Computed values

When NiCr2Mn2Ge4 [Cmce, #64] is calculated with DFT (PBE), the volume is 14.3 Å³/atom.

We ran PET-OMAD-S (machine-learned potential) on In2O3 [C2/m] and found that its volume is 13.2 Å³/atom. Experimentally, In2O3 (R-3c) has a volume of 12.61 Å³/atom (diffraction).

When K3TaO8 [I-42m, #121] ((001) biaxial strain, ε = +1.5%) is calculated with DFT (PBEsol), the volume is 15.3 Å³/atom.

We ran DFT (PBEsol) on Hf3ZrN4 [C2/m] (+2% uniaxial strain along [001]) and found that its volume is 11.5 Å³/atom.

We ran MACE-MPA-0+D3(BJ) (machine-learned potential) on MgCd2HgS4 [Cm, #8] and found that its volume is 24.7 Å³/atom.

When Ag2CdGeSe4 [C2, #5] is calculated with PBE+D3(BJ), the volume is 26.3 Å³/atom.

When CrWN2 [P-3m1, #164] (uniaxial [0001] strain of -2%) is calculated with DFT (PBE) (remark: doubtful), the volume is 9.1 Å³/atom.

When Ga4NAs3 [Cmmm, #65] (at 4 gigapascals) is calculated with DFT (PBE), the volume is 16.5 Å³/atom.

When Ti2Fe4SnC [P4/mmm, #123] ((100) biaxial strain, ε = -3.6%) is calculated with PET-OMat-S (machine-learned potential), the volume is 11.4 Å³/atom.

When Ga2AlP3 [I-4m2] (-1.6% biaxial strain in the (001) plane) is calculated with DFT (r2SCAN), the volume is 20.2 Å³/atom.

When NbMoN2 [P-6m2, #187] ((0001) biaxial strain, ε = +1%) is calculated with DFT (r2SCAN), the volume is 10.6 Å³/atom.

We ran DFT (PBE) on ZrTi [Pm-3m, #221] (at 10 gigapascals) and found that its volume is 18.3 Å³/atom.

When Hf2ZrO6 [P-3m1] is calculated with DFT (r2SCAN), the volume is 10.8 Å³/atom.

When InAsS2 [P-6m2, #187] is calculated with SevenNet-l3i5 (machine-learned potential), the volume is 23.9 Å³/atom.

We ran DFT (PBEsol) on rock-salt vanadium nitride and found that its volume is 8.6 Å³/atom. In the lab, VN (Fm-3m) shows a volume of 8.79 Å³/atom (diffraction).

When NaAgO [I4/mmm] is calculated with DFT (PBEsol), the volume is 16.9 Å³/atom. Measurements on it find a volume of 17.43 Å³/atom (diffraction).